Crystal  Symmetry  System  Theory  Result  lab value
Cs2HgF4  I4/mmm  -  HSE06  calculated E_g (direct) 5.26 eV  -
BeV2O6  I4122  no spin  r2SCAN+U  calculated E_g (direct) 2.89 eV  -
CsC₂N₂I₃  Pmmn  -  HSE06  calculated E_g (direct) 4.53 eV  -
RbK₂AlF₆  Fm3̄m  -  HSE06  calculated E_g (direct) 8.26 eV  -
LiFeS₂  I222  -  HSE06  calculated E_g (direct) 2.65 eV  -
CsAuBrCl₂  I4/mmm  -  HSEsol  calculated E_g (direct) 1.72 eV; density 5.04 g cm⁻³; E_compound − E_competing phases 12 meV per atom  -
Cd₃AsI₃  Pm  -  HSE06  calculated E_g (direct) 1.85 eV  -
stillwellite-type barium borophosphate  -  -  r2SCAN  calculated E_g (direct) 6.40 eV  -
SrMn3O4  Pmn21  -  r2SCAN+U  calculated E_g (direct) 1.27 eV  -
AlSb₃O₈  C2  -  r2SCANh  calculated E_g (direct) 4.18 eV; density 5.69 g cm⁻³; E_compound − E_competing phases 154 meV per atom  -
O-form diphosphorus pentoxide  -  -  r2SCAN+rVV10  calculated E_g (direct) 6.41 eV  -
Ag₃VTe₄  P4̄3m  -  HSE06  calculated E_g (direct) 1.39 eV  -
Cd₃SbI₃  Amm2  -  HSE06  calculated E_g (direct) 1.48 eV  -
yttrium oxybromide  P4/nmm  -  r2SCAN+D3  calculated E_g (direct) 4.97 eV  -
Cs3VS4  Cmc21  -  PBE  calculated E_g (direct) 1.90 eV  -
CsLa₂CuSe₆  C2/m  -  HSE06  calculated E_g (direct) 0.92 eV  -
Mn₂FeF₆  Cmmm  -  r2SCAN+U  calculated E_g (direct) 2.74 eV  -
NaBeP  P6̄m2  -  HSEsol  calculated E_g (direct) 2.27 eV; density 2.04 g cm⁻³; E_compound − E_competing phases 22 meV per atom  -
BiCuO₃  R3c  -  r2SCAN  calculated E_g (direct) 0.56 eV  -
Cs3AuPb4  P-4m2  -  HSE06  calculated E_g (direct) 0.79 eV  -
CaLa₂TiO₆  P2₁/c  -  HSE06  calculated E_g (direct) 5.03 eV  -
TeO2  Fdd2  -  HSE06  calculated E_g (direct) 5.18 eV  TeO2 (alpha-TeO2 (paratellurite), P41212): smallest direct gap 3.79 eV (powder, diffuse reflectance spectroscopy)
LiOH·3H₂O  P1  -  r2SCAN+rVV10  calculated E_g (direct) 5.57 eV  -
orthorhombic tantalum(V) nitride  -  -  r2SCANh  calculated E_g (direct) 2.46 eV; calculated band gap including spin-orbit coupling 2.24 eV; density 10.00 g cm⁻³; E_compound − E_competing phases -122 meV per atom  density 9.85 g/cm³